DFT results

formula & space group & measured & functional & volume per atom [Å3/atom] \\
\hline
Sc3Ni2Ag & P4/mmm & - & DFT (r2SCAN) & 17.1 \\
rock salt YSe & Fm$\bar{3}$m & volume = 23.19 Å³/atom (diffraction) & SevenNet-l3i5 (machine-learned potential) & 24.2 \\